DFT results

crystal & space group & system & theory & remark & result & expt. \\
\hline
Pb2CdSnTe4 & P4mm & neutral Cd vacancy, 32-atom cell, from the pure elements & PBEsol & - & formation energy 1.17 eV & - \\
BiAg₃Te₄ & Pmn2₁, #31 & - & PET-MAD-S 1.6 (machine-learned potential) & - & volume 34.3 Å³ per atom & - \\
InPd₂Ti₂ & - & thin film exposing the (100) face, about 11 Å thick (on the ordered crystal's own axes), with Ag for the outermost Pd & r2SCAN & doubtful: the cells may be in different spin or electronic states, so their differences needn't come from the stated change & work function 3.68 eV & - \\
Sn₄PtIr₃Mn₄ & P4̄3m, #215 & - & r2SCAN & not the ground state & density 10.39 g/cm³; mean distance to the nearest neighbour 2.662 Å; lattice constant a 6.165 Å; mean distance from Pt to its 8 nearest neighbours 2.693 Å; mean distance from Ir to its 8 nearest neighbours 2.661 Å & - \\
(101̄0) MnSc₆As₂ surface & P6̄2m, #189 & 18.7 Å film & PBEsol & - & density of states within about 0.2 eV of the Fermi level 0.827 states/eV per atom & - \\
Pd₃Ti & I4/mmm, #139 & Cu_Pd center (site 2 of 2), 1 in 24 & r2SCAN & - & density of states within about 0.4 eV of the Fermi level 0.522 states/eV per atom & - \\
PdRhScMg & F4̄3m, #216 & - & HISS & - & calculated band gap 0.00 eV & - \\
Cu₃Sr₂O₅ & Immm, #71 & - & LDA & - & volume 11.8 Å³ per atom & - \\
CoNb₂ & - & thin film exposing the (101) face, about 10 Å thick, with Mn for the outermost Co & LDA & - & work function 4.41 eV & - \\
Ti2Pt9Ge & P4/mmm & neutral Ti vacancy, 24-atom cell, from the pure elements & PBEsol & - & formation energy 3.70 eV & - \\
BaCa4Zn & P4/mmm & (110) surface, 5.4 Å film & HSE06 & doubtful & density of states within about 0.2 eV of the Fermi level 0.985 states/eV per atom & - \\
Cu₂Ag₂EuSrGe₄ & C222, #21 & - & PBEsol & - & volume 19.0 Å³ per atom & - \\
MgCdS2 & Pmc21 & neutral Cd interstitial, 32-atom cell, from the pure elements & LDA & doubtful: it includes the strain energy of another functional's geometry & formation energy 2.15 eV & - \\
(101̄0) PbCs₂F₆ surface & P3̄m1, #164 & 11.1 Å film & r2SCAN & - & surface energy 0.19 J/m² & - \\
YHOSe & P21/m & (100) surface, 10.3 Å film & r2SCAN+D3(BJ)-ATM & - & surface energy 0.64 J/m² & - \\
CeNbO4 & I41/a & (001) surface, 5.6 Å film & PBEsol & - & spin polarisation near the Fermi level 99.93 %; largest spin moment on one atom 0.935 μB & - \\
AgSbO2 & P21/m & - & PBEsol & - & bulk modulus 27 GPa & - \\
NaSr2RuO6 & P21/c & - & PBEsol+DMFT & - & largest lasting moment of a d shell in the paramagnet 0.603 μB; largest instantaneous moment of a d shell 1.767 μB & - \\
Ba2CaAu & P4/mmm & neutral Ca interstitial, 32-atom cell & PBEsol & - & density of states within about 0.4 eV of the Fermi level 1.034 states/eV per atom & - \\
ZrHf₂SiC₄ & P3m1, #156 & Al_Si center, 1 in 4 & optB86b-vdW & doubtful & net spin moment of the cell 0.222 μB; largest spin moment on one atom 0.028 μB & - \\
In₃Pd₄Mg₂ & P3̄m1, #164 & Mg_Pd (q = 0) center (8-fold site), 36-atom cell, from the pure elements & r2SCAN-L & doubtful: it includes the strain energy of another functional's geometry & formation energy 1.05 eV & - \\
CuCo₃Ru & R3m, #160 & - & PET-OMat-S (machine-learned potential) & - & volume 11.8 Å³ per atom & - \\
GdRbO₂ & R3̄m, #166 & - & HSE06 & - & largest spin moment on one atom 6.939 μB & - \\
Ga₈P₃As₂Sb₃ & P3m1, #156 & - & HSE06 & - & calculated gap between filled and empty levels 0.022 eV & - \\
RhSr₃N₃ & P6₃/m, #176 & - & PBEsol+SOC & - & density of states within about 0.4 eV of the Fermi level 0.621 states/eV per atom & - \\
rock-salt InAs & Fm-3m & (110) surface, 4.0 Å film & r2SCAN & - & density of states within about 0.2 eV of the Fermi level 0.309 states/eV per atom & - \\
FeZnSnO4 & Imma & neutral Fe-on-Sn antisite, 28-atom cell, from the pure elements & r2SCAN & - & formation energy -0.62 eV & - \\
Cs2NaBiCl6 & Fm-3m & I substituting for Cl, 1 in 18 & r2SCAN & - & calculated widest gap near the Fermi level 3.986 eV; calculated gap between filled and empty levels 3.986 eV & undoped Cs2NaBiCl6 (Fm-3m): optical gap 3.42 eV (UV-vis absorption) \\
Sr2SiO4 & Fddd & (010) surface, 12.7 Å film & r2SCAN & - & ionization potential 5.01 eV & - \\
AlGaCu₂Pd₂Zr₂ & P4̄m2, #115 & Pd_Ga (q = 0) center, 32-atom cell, from the pure elements & BEEF-vdW & doubtful: it includes the strain energy of another functional's geometry & formation energy 0.47 eV & - \\
ZrNbFeCo3 & R3m & - & mBEEF & - & density of states within about 0.4 eV of the Fermi level 1.010 states/eV per atom; spin polarisation near the Fermi level -10.93 % & - \\
ordered Ti₅Ge₁.₅Si₁.₅ & Amm2, #38 & Ga_Si center (site 2 of 2), 1 in 6 & r2SCAN & - & lattice constant a 5.169 Å; lattice constant b 13.00 Å; lattice constant c 7.505 Å; mean distance from the doped site to its 11 nearest neighbours 2.760 Å; change in volume per atom 0.534 % & - \\